Computed values

CaCu5-type lanthanum pentanickel by r2SCAN → electronic density of states near the Fermi level (within about 0.2 eV) 0.729 states/eV per atom, spin polarization near the Fermi level -57.02 %, largest single-site spin moment (m_max) 0.454 μB
In3Ag5O4 (indium silver oxide) (space group C2/m, #12) by SevenNet-0 (machine-learned potential) (remark: without LO-TO splitting) → maximum zone-center phonon frequency (no LO-TO splitting) 471 cm⁻¹
ordered In0.5Ga0.25Al0.25P (space group P3m1, #156), same cell size and shape as In2GaAlAs4 by PBE → Hill-averaged shear modulus G_H 33.46 GPa, isotropic Young's modulus in the Voigt–Reuss–Hill (VRH) scheme 77.26 GPa, elastic constant C11 84.20 GPa, elastic constant C12 17.31 GPa, elastic constant C13 8.77 GPa
MnZn4 intermetallic (space group Im-3m, #229), [001] axis strained uniaxially by +1% by PBEsol (remark: not the ground state) → largest single-site spin moment (m_max) 2.776 μB, strain energy per atom -0.003 meV per atom, σ_uniaxial (tensile > 0) -0.005 GPa
HfSnN2F2 (space group P-4m2, #115) by PBE → harmonic mean of the directional hole effective masses 1.617 mₑ
SnPbSi (tin lead silicide) (space group C2/m, #12) by LDA → bulk modulus 46 GPa
4H-silicon carbide, input structure in space group P63mc by MEAM (force field) → ΔE relative to P3m1 2.19 meV per atom
ordered ZrGe0.5Si0.5O4 (space group Cmm2, #35) by PBEsol → frequency of the lowest Γ-point optical mode (negative values denote imaginary frequencies) -26.48 cm⁻¹, orientationally averaged electronic relative permittivity ε_r,∞ 4.825, orientationally averaged refractive index in the long-wavelength limit 2.196
magnesium peroxide (space group I4_1/amd, #141) by RPBE → electronic density of states near the Fermi level (within about 0.2 eV) 1.873 states/eV per atom, ΔE relative to Pa-3 826.5 meV per atom
CuCoCrO4 (space group Cmcm) by PBE+U → a 5.702 angstrom, b-axis lattice constant 8.584 angstrom, lattice constant c 6.414 angstrom
Na5LiS6 (sodium lithium sulfide) (space group Amm2, #38) by LDA (remark: doubtful: it includes the strain energy of another functional's geometry) → E_form -0.92 eV per atom
MnRu3 intermetallic (space group P4/mmm, #123), same cell size and shape as MnNi3 by r2SCAN → net magnetization 0.00 μB per atom
Al4Br7 (aluminum bromide) (space group R-3m, #166) by HSE06@PBE → computed minimum vertical band gap 3.239 eV
monoclinic HfO2 (space group P21/c) by revPBE → computed minimum vertical band gap 4.203 eV; vs expt.: smallest direct gap = 5.61 eV (monoclinic, powder, 300 K, diffuse reflectance)
Ga2Al3As3Sb2 (space group R3m) by MACE-MPA-0 (machine-learned potential) → cell volume per atom 25.8 Å3/atom
Cd2HgSe3 (space group P3m1) by PBEsol0 → computed VBM–CBM gap 1.00 eV
Pb2TiSiO6 (space group P4/mmm, #123) by SevenNet-l3i5 (machine-learned potential) → bulk modulus 196 GPa
NaCl-type sodium iodide, biaxially strained by +2.4% in the (110) plane by GW (G0W0@LDA) → computed VBM–CBM gap 5.49 eV; vs expt.: unstrained NaI (rock salt, Fm-3m): band gap = 5.9 eV (mostly low-temperature values)
BaPbTi2O6 (barium lead titanium oxide) (space group Amm2, #38), under 3 GPa by PBEsol+U → conduction-band effective mass 0.74 mₑ
ordered SnS0.25Se0.75 (space group Pm, #6) by rev-vdW-DF2 → E_form -0.50 eV per atom
TaSnSe2S2, 2D sheet by PET-OMat-S (machine-learned potential) → E_form -0.49 eV per atom
Ga2AlN3 (space group P3m1) by PBEsol → frequency of the lowest Γ-point optical mode (negative values denote imaginary frequencies) 121.5 cm⁻¹, orientationally averaged electronic relative permittivity ε_r,∞ 5.418
B1 indium nitride by r2SCAN+SOC → cell volume per atom 12.6 Å3/atom; vs expt.: InN (P63mc): volume = 15.39 Å³/atom (diffraction)
ordered Cs0.5Li0.5NbO3 (space group R32, #155) by HSE06@PBE → computed minimum vertical band gap 3.391 eV
ordered HgS0.5Se0.25Te0.25 (space group P1, #1), P1 ordering, 58% unlike pairs by PBEsol → density 7.814 g/cc, nearest-neighbor distance averaged over all atoms 2.595 angstrom, a 7.490 angstrom, b-axis lattice constant 8.628 angstrom, lattice constant c 8.638 angstrom
Pt3Pd5 intermetallic (space group Cmm2, #35), biaxially strained by +2% in the (001) plane by PBE → electronic density of states near the Fermi level (within about 0.2 eV) 1.960 states/eV per atom
Li2Cd2NAs (space group R3m, #160) by PBEsol → E_form -0.16 eV per atom
IrCo2Pt intermetallic (space group C2/m, #12) by PET-OMat-S (machine-learned potential) → frequency of the lowest Γ-point optical mode (negative values denote imaginary frequencies) 110.9 cm⁻¹
Tl3AsS3 (space group R3m, #160), shear strain of +6.75% between the [0001] and [11-20] directions by PBEsol (remark: without LO-TO splitting) → maximum zone-center phonon frequency (no LO-TO splitting) 344 cm⁻¹; vs expt.: unstrained Tl3AsS3 (R3m): highest zone-centre phonon = 357 cm⁻¹ (powder, 77 K, infrared absorption)
ZrNiSi4 (zirconium nickel silicide) (space group P2/c, #13) by AM05 → computed VBM–CBM gap 0.00 eV
VNbSiN (space group R3m), at 3 GPa by r2SCAN → cell volume per atom 12.4 Å3/atom
Co2GaAlO5 (cobalt gallium aluminum oxide) (space group P6_3/mmc, #194) by PBE+U → net magnetization 0.00 μB per atom